Computed values

PET-OMat-S (machine-learned potential) predicts that Sr4PtAu (P4/mmm) (remark: without LO-TO splitting) has a highest phonon wavenumber at q = 0 (without LO–TO splitting) of 136 cm^-1.
DFT (PBEsol) gives intermetallic Ti$_3$Ru$_4$Ta (Pmmm) a computed bandgap energy of 0.00 eV.
BEEF-vdW predicts that ZrTaAl4 (F-43m) has an atomic volume of 16.7 Å^3/atom.
r2SCAN+rVV10 predicts that Cr$_2$Ta$_2$C$_3$ (chromium tantalum carbide) (C2/m) (biaxially strained by +3% in the (010) plane) has an electronic density of states near the Fermi level (within about 0.2 eV) of 0.456 states/eV per atom, a strain energy per atom of 33.68 meV atom⁻¹ and a mean in-plane stress (negative in compression) of 15.88 GPa.
SevenNet-l3i5 (machine-learned potential) predicts that intermetallic ZnAu$_2$Sn (Pm) (remark: doubtful: it relaxed to a cell whose proportions differ from the given one's by over 8%; without LO-TO splitting) has a highest phonon wavenumber at q = 0 (without LO–TO splitting) of 153 cm^-1.
HSEsol+SOC predicts that intermetallic Nb$_3$Mo$_2$Rh (P4/mmm) has an electronic density of states near the Fermi level (within about 0.2 eV) of 0.451 states/eV per atom.
OFR2 predicts that Cu3Au-type Ir$_3$Ti (biaxially strained by +2% in the (001) plane) has an atomic volume of 14.5 Å^3/atom. Experimentally, unstrained Ir3Ti (Pm-3m) has a volume of 14.21 Å³/atom (diffraction).
DFT (PBEsol) predicts that SbScTe (P4/nmm) (with the lattice vectors of ScSbSe) has a bulk resistivity at room temperature of 12.5 μΩ cm.